First-principles data

| formula | symmetry | functional | remark | maximum zone-center phonon frequency (no LO-TO splitting) [cm-1] | observed |
|---|---|---|---|---|---|
| SrMgP3O2N5 | P21/c | r²SCAN | without LO-TO splitting | 1198 | - |
| GeSbSe | No. 52 | r2SCAN+rVV10 | without LO-TO splitting | 304 | - |
| Sr2CoWO6 | C2/m | r2SCAN+U | without LO-TO splitting | 843 | Sr2CoWO6 (I4/m): highest zone-centre phonon 850 cm⁻¹ (powder, 295 K, unpolarised Raman scattering) |
| verneite (Na2Ca3Al2F14) | - | r²SCAN | without LO-TO splitting | 638 | - |
| Nd2MgSnO6 | P21/c | r²SCAN | without LO-TO splitting | 652 | - |
| BOYS | No. 148 | r²SCAN | without LO-TO splitting | 1318 | - |
| Rb4Fe2O5 | No. 15 | r2SCAN+U | without LO-TO splitting | 752 | - |
| lithium nitridoferrate(II) | No. 2 | r²SCAN | without LO-TO splitting | 764 | - |
| MnNbO3 | No. 2 | r2SCAN+U | without LO-TO splitting | 686 | - |
| CrSb2S6 | No. 12 | r2SCAN+rVV10 | without LO-TO splitting | 364 | - |
| BiInO2 | No. 194 | r²SCAN | has imaginary modes; without LO-TO splitting | 531 | - |
| MnFeO(BO3) | Pnma | r2SCAN+U | without LO-TO splitting | 1366 | - |
| Ba2P2TeO9 | No. 2 | r²SCAN | without LO-TO splitting | 1164 | - |
| bismuth magnesium titanate | No. 1 | r²SCAN | without LO-TO splitting | 766 | - |
| C18H32MnN2O8P2 | P-1 | r2SCAN+rVV10 | without LO-TO splitting | 3525 | - |
| BaAl2Ti2O8 | P-3 | r²SCAN | without LO-TO splitting | 1013 | - |